Formula  Space group  System  Theory  Volume [Å³/atom]  experiment
CaZnSe2  I-42d  -  PBEsol  25  -
GeSc2Te4  R-3m  -  LDA  28  -
Al$_2$Ti  I4$_1$/amd  under biaxial strain of -2.4% in the (100) plane  MACE-MPA-0 (machine-learned potential)  15  unstrained Al2Ti (Cmmm): volume = 16.09 Å³/atom (diffraction)
bismuthinite (Bi2S3)  Pnma  -  r2SCAN+D3(BJ)  25  volume = 25.35 Å³/atom (diffraction)
CP$_2$S$_3$Y$_6$  C2/m  -  SG4  20  -
Ca$_2$SSb$_2$Sr$_2$  I4/mmm  -  r2SCAN+rVV10  33  -
Br$_2$Cl$_4$Na$_2$Te  I4/mmm  -  PET-OMAD-S (machine-learned potential)  29  -
VCr7  I4/mmm  at 6 GPa  HSE06  11  -
Cu2As2O7  C2/m  +1.6% uniaxial strain along [001]  PBEsol  13  unstrained Cu2As2O7 (C2/c): volume = 12.40 Å³/atom (293 K, diffraction)
FeIr$_2$Rh  I-4m2  -  LDA  13  -
CaGeO$_5$Ti  C2/c  -  HSE06  12  -
Al$_4$Pt$_2$Ti  R-3m  under biaxial strain of +0.75% in the (11-20) plane  SevenNet-l3i5 (machine-learned potential)  16  -
Al3BN2Sb2  Pm  -  r2SCAN+D3(BJ)  17  -
Ti3SbO2  P-3m1  at 12 GPa  HSE06  12  -
K2LiAlH6  Fm-3m  -  HSE06  12  -
N$_3$Y$_4$  R-3m  under 4 GPa  SevenNet-0 (machine-learned potential)  17  -
ordered AlAs$_{0.375}$Sb$_{0.625}$  R3m  38% unlike-species pairs, R3m ordering  PBEsol  27  -
AlGa$_5$P$_2$Sb$_4$  C2  -  r2SCAN  26  -
CuPtRhTi  Pmmm  under 4.5 GPa  r2SCAN+D3(BJ)-ATM  13  -
dhcp Al  -  under biaxial strain of +0.75% in the (0001) plane  EAM (force field)  17  unstrained Al (Fm-3m): volume = 16.60 Å³/atom (diffraction)
CHf$_2$S MAX phase  -  under biaxial strain of -2% in the (0001) plane  BEEF-vdW  15  -
NTeU  P4/nmm  -  rVV10  22  volume = 19.60 Å³/atom (diffraction)
CuFe$_2$Ru$_9$  P4/mmm  under biaxial strain of -1.5% in the (001) plane  PBEsol  13  -
AlMo$_5$Nb$_4$  P4/mmm  -  LDA  16  -